Calculated properties

compound, space group, observed, method, result
ScHf3N2, "P-3m1, no. 164", -, r²SCAN, states at the Fermi level 0.79 per eV per atom
SrAs4, "P4_12_12, no. 92", -, r²SCAN+rVV10, electron density of states mass 1.9 m_e; effective density of conduction states at 300 K 6.5e+19 per cm³; distance to the next conduction band 0.20 eV; hole mass 1.9 m_e; hole density of states mass 3.9 m_e; effective density of valence states at 300 K 2e+20 per cm³
Cs4RbBr5, Immm, -, r²SCAN+rVV10, theoretical band gap 4.84 eV
Zr5Ge3P, P63/mcm, -, r²SCAN, states at the Fermi level 0.38 per eV per atom
MgZnAl3, "P2_1/m, no. 11", -, r²SCAN, absorption of a small sphere in water (400 to 700 nm) 4.7 μm²/μm³; absorption of a small sphere in water (700 to 1350 nm) 1.3 μm²/μm³
mu-Nb6Ni7, -, -, r²SCAN, states at the Fermi level 0.80 per eV per atom
Ca3DyAs3, "Cc, no. 9", -, r²SCAN+rVV10, distance to the next valence band 0.00 eV
SrSn2F11, "Cmmm, no. 65", -, r²SCAN, theoretical band gap 2.48 eV
Hg2OsF8, "P-1, no. 2", -, r²SCAN, theoretical least direct gap 0.58 eV; theoretical band gap with spin-orbit coupling 0.52 eV
RhPtSn2, "Pmc2_1, no. 26", -, r²SCAN, mean Bader basin volume (Rh) 19.0 Å³; mean Bader basin volume (Pt) 22.0 Å³; mean Bader basin volume (Sn) 17.9 Å³
Sc7Hf, "Fm-3m, no. 225", -, r²SCAN, mean Bader charge (Hf) -3.45 e
ZrNiIn, "Pmma, no. 51", -, r²SCAN, "electrons per atom (filled shells, Zr 4d) 3.1; band centre from the Fermi level (filled shells, Zr 4d) -2.28 eV; electrons per atom (filled shells, Ni 3d) 8.8; band centre from the Fermi level (filled shells, Ni 3d) -2.21 eV; electrons per atom (filled shells, In 5s) 1.1; band centre from the Fermi level (filled shells, In 5s) -6.31 eV"
ScMn2, "Fd-3m, no. 227", -, r²SCAN, volume 17.3 Å³ per atom
SrMg2Ag9, "R-3m, no. 166", -, r²SCAN, quadrupole coupling size (Mg) 0.338 MHz; highest NQR line (Mg) 0.101 MHz
ScZr4Zn5, "P4/mmm, no. 123", -, r²SCAN, mean Bader basin volume (Sc) 12.1 Å³; mean Bader basin volume (Zr) 17.0 Å³; mean Bader basin volume (Zn) 20.7 Å³
GaNb4Te8, "R3m, no. 160", -, r²SCAN+rVV10 shifted to the HSE06 gap, theoretical onset above band gap 0.21 eV; onset of direct absorption at 10 per μm 1.01 eV; direct absorption at 589 nm 21 per μm; efficiency of an ideal solar cell 0.5 μm thick by direct absorption 20.0 %
FeTh2Se5, C2/c, -, r²SCAN, Neel temperature 143 K; mean field temperature 217 K; Curie Weiss temperature -200 K; magnon bandwidth 32 meV; fastest magnon speed 18 km/s; slowest magnon speed 9.6 km/s
C3H6N6O5, "P2_1/c, no. 14", "volume = 9.64 Å³/atom (173 K, diffraction)", r²SCAN+rVV10, volume 9.3 Å³ per atom
C14H11GdN2O11, P-1, -, r²SCAN+rVV10, nearest neighbours (H–O) 0.97 Å; nearest neighbours (H–C) 1.08 Å; nearest neighbours (C–O) 1.22 Å; nearest neighbours (N–C) 1.33 Å; nearest neighbours (C–C) 1.38 Å; nearest neighbours (Gd–O) 2.37 Å
Y5CuAg4, "P4/mmm, no. 123", -, r²SCAN, unscreened plasma energy of free electrons 4.71 eV; least unscreened plasma energy over polarisations 4.38 eV; lowest plasmon 11.51 eV; plasmonic quality −ε1/ε2 at 633 nm 0.59; sunlight absorbed by an opaque piece 38 %; daylight through a 10 nm film 53 %
V11Ga, "Immm, no. 71", -, r²SCAN, formation energy -0.09 eV per atom
Eu6IO12, "R-3, no. 148", -, r²SCAN, states at Fermi level with spin-orbit coupling 0.58 per eV per atom
Ba4CaInAl5, "P-6m2, no. 187", -, r²SCAN, mean Bader basin volume (Ba) 30.4 Å³; mean Bader basin volume (Ca) 19.1 Å³; mean Bader basin volume (In) 62.8 Å³; mean Bader basin volume (Al) 28.2 Å³
Y2Pt4Ga3Si, "P-4m2, no. 115", -, r²SCAN, interband ε2 (3 eV) 9.6; interband ε2 (5 eV) 8.1
Na2UTeO7, "Ama2, no. 40", -, r²SCAN + spin-orbit coupling, valence spin splitting 23 meV; valence spin splitting coefficient α 0.17 eV Å; conduction spin splitting 63 meV
Ag3Zn3Ga2, "C2/m, no. 12", -, r²SCAN, interband ε2 (3 eV) 10; interband ε2 (5 eV) 2.5
Ti8Nb2Ir, "C2/m, no. 12", -, r²SCAN, plasma frequency 2.17 eV; rms Fermi velocity 1.72 ×10⁵ m/s; resistivity times mean free path 19.7 ×10⁻¹⁶ Ω m²; lowest plasma frequency 1.91 eV; highest plasma frequency 2.46 eV; resistivity times mean free path along best axis 15.5 ×10⁻¹⁶ Ω m²
Pb3O2I2, "Pnma, no. 62", -, r²SCAN+rVV10, electron density of states mass 0.91 m_e; effective density of conduction states at 300 K 2.2e+19 per cm³; distance to the next conduction band 0.00 eV; hole mass 1.6 m_e; hole density of states mass 2.5 m_e; effective density of valence states at 300 K 1e+20 per cm³
Ba3EuIr2O9, "C2/c, no. 15", -, r²SCAN, net magnetic moment 0.33 μB per atom
PrNi, Cmcm, -, r²SCAN, colour CIELAB (L*) 82; colour CIELAB (a*) -2; colour CIELAB (b*) 0.00; colour CIELAB (C*) 2
Y3GeO5(OH)3, "P2_1/m, no. 11", -, r²SCAN, energy above hull 0.0 meV/atom; cohesive energy 5.76 eV/atom; density 4.88 g/cm³
SnSb2Te4, "R-3m, no. 166", -, HSE06 + spin-orbit coupling, electron mass in the lightest direction 0.065 m_e; electron mass in the heaviest direction 0.66 m_e; electron density of states mass 0.10 m_e; effective density of conduction states at 300 K 8e+17 per cm³; hole mass 0.088 m_e; hole mass in the lightest direction 0.065 m_e